First-principles data

BEEF-vdW gives a (100)-oriented slab of Rh7 V3 (thickness ≈ 13 Å, indexed as {110} in the underlying cubic cell, Au substituted for the outermost Rh) a workfunction of 4.49 eV.
r²SCAN gives Al_Pb in plumbic oxide (Pnma) (1/8 substitution) a cell parameter a of 8.192 Å, a b-axis length of 3.430 Å, a lattice parameter c of 5.577 Å, an average bond length at the dopant site (7 nearest neighbors) of 2.101 Å and a relative change in volume per atom of -2.220 %.
PET-MAD-S 1.6 (machine-learned potential) predicts that Sb_Si in A15 trimolybdenum silicide (Pm3̄n) (1/8 substitution) has an energy of substitution of 1.61 eV.
M11-L predicts that F6 Fr2 W1 (Fm3̄m) has a density of electronic states g(E) within roughly 0.4 eV on either side of the Fermi level of 0.935 states/eV per atom.
SevenNet-0 (machine-learned potential) gives F6 Nb1 Zn1 (P312) (remark: without LO-TO splitting) a maximum zone-center phonon frequency (no LO-TO splitting) of 514 cm^-1.
rev-vdW-DF2 gives C1 Ga2 Ti6 (Fm3̄m) (remark: doubtful: it includes the strain energy of another functional's geometry) a ΔEf of -0.47 eV atom⁻¹.
PBEsol gives Hf substituting for Zr (14-fold site) in MgZr6N (P-1) (1 in 18) an energy of substitution of 0.09 eV.
PBEsol predicts that Sr2Au3Ag (Fmmm) has a density of electronic states g(E) within roughly 0.4 eV on either side of the Fermi level of 0.351 states/eV per atom.
HSE06 predicts that Ga2 Sc1 Zn2(100) surface (I4/mmm) (5.9 Å thin film) has a workfunction of 4.38 eV.
PBEsol predicts that K2NiF4-type Sr₂VO₄ has a total magnetic moment per atom of 0.12 μB/atom.
r²SCAN gives L12 TiPd₃(311) surface (7.0 Å thin film) a surface energy γ of 2.03 J/m².
PBEsol predicts that Rbᵢ (q = 0) in Cr1 F6 Rb2 (Fm3̄m) (vs. pure elements, 36 atoms/cell) has an E_f of -3.03 eV.
r²SCAN gives Mg1 Si1 Te4 Tl2 (I4̄2m) an elastic constant C33 of 57.86 GPa, an elastic constant C44 of 11.52 GPa, a νH of 0.290, a longitudinal wave speed cL in a polycrystal of 2.516 km s⁻¹, a transverse wave speed cT in a polycrystalline solid of 1.368 km s⁻¹ and a Debye temperature from elastic wave velocities of 142.5 K.
rev-vdW-DF2 gives Cd1 Hg2 S1 Te2(100) surface (Imm2) (8.9 Å thin film) a theoretical energy gap of 0.46 eV.
PBEsol+DMFT predicts that a neutral V interstitial in Ag3Mn3VSe8 (R-3m) (30-atom cell) has a largest long-lived d-shell local moment in the paramagnetic state of 3.978 μ_B and an instantaneous d-shell moment (maximum over sites) of 4.093 μ_B.
r²SCAN+SOC predicts that Sc_Sb (q = 0) (site 1 of 2) in P1 S1 Sb2 Sc4 (P2/m) (vs. pure elements, 32 atoms/cell) (remark: doubtful: it includes the strain energy of another functional's geometry) has an E_f of 4.39 eV.
HSE06 gives Te_Y (q = 0) (5-fold site) in C1 S3 Te3 Y8 (R3̄m) (vs. pure elements, 30 atoms/cell) (remark: doubtful: it includes the strain energy of another functional's geometry) an E_f of 1.79 eV.
r²SCAN predicts that V_Si (q = 0) in Hg1 Si1 Te4 Tl2 (I4̄2m) (32-atom supercell) has a theoretical largest energy gap near the Fermi level of 0.812 eV and a theoretical energy of the lowest unoccupied state relative to the highest occupied state of 0.812 eV.
optPBE-vdW predicts that Fe1 Ni4 Pd1(100) surface (C2/m) (15.1 Å thin film) has a density of electronic states g(E) within roughly 0.2 eV on either side of the Fermi level of 1.038 states/eV per atom, a degree of spin polarisation around EF of -68.89 % and a largest local spin magnetic moment μ_spin of 2.798 μ_B.
PBEsol predicts that Ba1 In3 Mg1 (I4̄m2) has a density of electronic states g(E) within roughly 0.4 eV on either side of the Fermi level of 0.331 states/eV per atom.
HSE06+D3(BJ) gives a sheet of GaSF (P3m1) (1 layer) a theoretical energy gap of 4.78 eV.
MGGAC predicts that the (11-20) surface of RbNdS2 (R-3m) (4.1 Å film) has an EA of 2.44 eV.
WC gives Cd2 Hg1 Se4 Sn1 (I4̄) (remark: doubtful: it includes the strain energy of another functional's geometry) a ΔEf of -0.36 eV atom⁻¹.
r²SCAN predicts that Ag substituting for Mg in MgCd2HgTe4 (Pm) (1 in 4) (remark: doubtful) has an energy of substitution of 2.44 eV.
HISS predicts that Cr1 In1 O3(001) surface (Pnma) (10.3 Å thin film) (remark: not the ground state) has a total magnetic moment per atom of 0.60 μB/atom.
r²SCAN predicts that Sn4 Ti6 Zr1 (R3̄m) has a cell parameter a of 5.705 Å, a lattice parameter c of 22.57 Å, a theoretical density of 6.682 g/cm3, an average nearest-neighbor distance of 2.817 Å and an average distance from Sn to its 10 nearest neighbors of 2.966 Å.
HSE06 gives AgAu3Sn (C2/c) a density of electronic states g(E) within roughly 0.2 eV on either side of the Fermi level of 0.225 states/eV per atom.
WC gives LuCuPbSe3 (Cmcm) a cell volume per atom of 22.9 Å^3/atom.
SG4 predicts that Au1 Cu1 Sn2 (P1) has a density of electronic states g(E) within roughly 0.4 eV on either side of the Fermi level of 0.376 states/eV per atom.
Experiment gives NdTlMo2O8 (P4/nnc) a = 6.3, c = 9.519 Å (single crystal, 295 K, single-crystal X-ray diffraction). PBEsol predicts that NdTlMo2O8 (P4/nnc) has a cell parameter a of 6.250 Å and a lattice parameter c of 9.500 Å.
LDA gives Oᵢ (q = 0) in rubidium hexatitanate (C2/m) (vs. pure elements, 42 atoms/cell) (remark: doubtful: it includes the strain energy of another functional's geometry) an E_f of 0.29 eV.
MACE-MPA-0 (machine-learned potential) gives Co1 Cu1 S2(112̄0) surface (R3̄m) (11.6 Å thin film) a surface energy γ of 0.69 J/m².